DFT results

## ordered W0.375Mo0.625 (P-4m2)
r²SCAN+SOC results
remark: doubtful: the average over energy may be far from the value at the Fermi level itself, and can even change the other way
mean density of states in a window of roughly ±0.2 eV centred on EF: 0.490 states/eV per atom

## V2GeN (P63/mmc)
r2SCAN meta-GGA results
mass per unit volume: 6.763 g/cm^3
average distance from each atom to its closest neighbor: 2.160 angstrom
lattice parameter a: 2.986 angstrom
c-axis lattice parameter: 11.99 angstrom
average distance from the V site to its 3 nearest neighbors: 2.007 angstrom
observed: a = 2.987, c = 12.257 Å (powder XRD)

## Au5 Cu1 (P4/mmm)
r2SCAN meta-GGA results
lattice parameter a: 2.934 angstrom
c-axis lattice parameter: 11.53 angstrom
mass per unit volume: 17.54 g/cm^3
average distance from each atom to its closest neighbor: 2.785 angstrom

## Cr1 F6 Zn1 (R-3)
LDA+SOC results
magnetization M: 0.25 μB per atom

## rock-salt sodium fluoride
HSEsol results
calculated minimum direct energy gap: 8.328 eV
observed: band gap = 11.5 eV

## rocksaline MgMoN2, uniaxially strained by +2% along [0001]
TM results
calculated Eg: 0.93 eV

## Ag1 Cu4 Ti1 (F-43m)
PET-MAD-S 1.6 (machine-learned potential) results
formation energy from the elements: -0.06 eV per atom

## ordered W0.5Mo0.5C (Amm2)
AM05 results
mean density of states in a window of roughly ±0.2 eV centred on EF: 0.190 states/eV per atom

## Cd4 S3 Se1 Te2 Zn2 (C2), -1.5% biaxial strain parallel to (001)
MACE-MPA-0 (machine-learned potential) results
remark: without LO-TO splitting
highest-frequency Γ mode without LO–TO splitting: 263 cm-1

## Ag2 Au1 Pt1 (R3m)
EAM (force field) results
Voigt–Reuss–Hill shear modulus: 35.22 GPa
isotropic Young's modulus in the Voigt–Reuss–Hill (VRH) scheme: 97.06 GPa
elastic constant C11: 207.8 GPa
elastic constant C12: 119.3 GPa
elastic constant C13: 94.42 GPa
elastic constant C33: 172.3 GPa

## Ca1 Mg2 O4 V1 (Cmmm)
r2SCAN meta-GGA results
remark: not the ground state
atomic volume: 10.7 Å³/atom

## Al1 As1 Ca3 O3 (P63/mmc)
DFT (PBEsol) results
atomic volume: 19.3 Å³/atom

## GeBi4Te7 (P-3m1), -1.6% uniaxial strain along [11-20]
optB86b-vdW results
atomic volume: 33.1 Å³/atom

## La2Pt3Si (Pmm2)
r2SCAN meta-GGA results
lowest zone-center optical phonon frequency (negative if imaginary): 55.21 cm-1

## Au1 Mo1 Zr2 (Fm-3m), +3% biaxial strain parallel to (001)
PET-OMat-S (machine-learned potential) results
lowest zone-center optical phonon frequency (negative if imaginary): 112.0 cm-1

## Al4 Ge1 O8 (C2/m), uniaxially strained by +2% along [100]
DFT (PBEsol) results
static dielectric constant: 8.8

## B2 Mg1 N4 Si1 (I-42m)
DFT (PBEsol) results
static dielectric constant: 11.0

## Al1 Au1 La1 Zn2 (Imm2)
PET-OMat-S (machine-learned potential) results
Voigt–Reuss–Hill shear modulus: 23.35 GPa
isotropic Young's modulus in the Voigt–Reuss–Hill (VRH) scheme: 63.57 GPa
Hill-averaged Poisson ratio: 0.361
longitudinal sound velocity vl (polycrystalline): 3.675 km/s
polycrystalline transverse sound velocity: 1.714 km/s
Debye temperature (elastic): 209.5 K

## FeRu2In (R-3m)
r2SCAN meta-GGA results
atomic volume: 14.8 Å³/atom

## ordered CdS0.25Se0.5Te0.25 (R3m)
DFT (PBEsol) results
formation energy from the elements: -0.43 eV per atom

## Ba1 Lu1 P2 Pd2 (P-3m1)
DFT (PBEsol) results
product of resistivity and electron mean free path in the ab plane: 16.92 10⁻¹⁶ Ω m²
ρ0λ along c: 887.8 10⁻¹⁶ Ω m²
Hill-averaged Poisson ratio: 0.322
longitudinal sound velocity vl (polycrystalline): 4.357 km/s
polycrystalline transverse sound velocity: 2.234 km/s
Debye temperature (elastic): 272.8 K

## Ga5 N4 P1 (Imm2)
GFN1-xTB (tight binding) results
Debye temperature (elastic): 418.3 K

## Ti4RhIn (P4/mmm)
HSE06 hybrid DFT results
remark: doubtful: it relaxed to a cell whose proportions differ from the given one's by over 8%
mean density of states in a window of roughly ±0.2 eV centred on EF: 0.268 states/eV per atom

## In1 P1 S3 Se1 (P1)
evGW@r²SCAN results
calculated Eg: 3.83 eV